Task: estimate the DFT-PBEsol result for Ta5NbN6 (space group P-62m).
Answer: bulk modulus 329 GPa

In the lab, Mg (P63/mmc) shows a bulk modulus of 35.5 GPa (hcp, from elastic constants).
Task: estimate the DFT-PBEsol result for hexagonal close-packed Mg.
Answer: bulk modulus 37 GPa